rocksalt potassium fluoride, (001) slab, thickness t = 10.8 Å by PBEsol → calculated band gap 5.27 eV [expt.: bulk KF (Fm-3m): band gap 10.8 eV]
antifluorite potassium selenide by HSE06@PBE → calculated smallest direct gap 3.413 eV
RuNi (R-3m), (11-20) surface, 9.1 Å film by r2SCAN → mean distance to the nearest neighbour 2.485 Å, distance between the film's outermost nuclei 7.595 Å, shortest distance between two atoms 2.444 Å
Ga₂PAs (R3m, #160), S(As) (site 2 of 2), 1/8 substitution by LDA → calculated widest gap near the Fermi level 0.624 eV, calculated gap between filled and empty levels 0.000 eV [expt.: undoped GaP0.5As0.5 (alloy, F-43m): band gap 2.05 eV]
Pt₅Ni₃Ge₂Si₆ (Pm, #6), V(Si)× (site 6 of 6), 32 atoms per supercell, pure elements as reference by PBE → formation energy 1.12 eV
SiGe (Pnma, #62), (001) slab, 10.3 Å film with H-terminated surfaces by HSEsol → electron affinity 3.56 eV
Al4P2NAs (Pm) by TPSS (remark: doubtful: it includes the strain energy of another functional's geometry) → formation energy -0.57 eV per atom
Pb₃Sn₂S₅ (C2/m, #12), Sb(S) (site 1 of 3), 1/15 substitution by LDA (remark: doubtful: it includes the strain energy of another functional's geometry) → substitution energy 1.48 eV
Ta2Rh2TeS7, sheet by PBE → formation energy -0.79 eV per atom
NbVP₂ (Imm2, #44) by PBE (remark: without LO-TO splitting) → highest zone-center phonon frequency 389 cm⁻¹
tetragonal chalcocite (copper(I) sulfide), (001) slab, thickness t = 5.2 Å by r2SCAN → surface energy 0.53 J/m²
TiPtSi₂, slab model of the (010) surface, ~9 Å thick, indexed on the ordered crystal's axes, outermost Si replaced by Al by PBE → work function 4.52 eV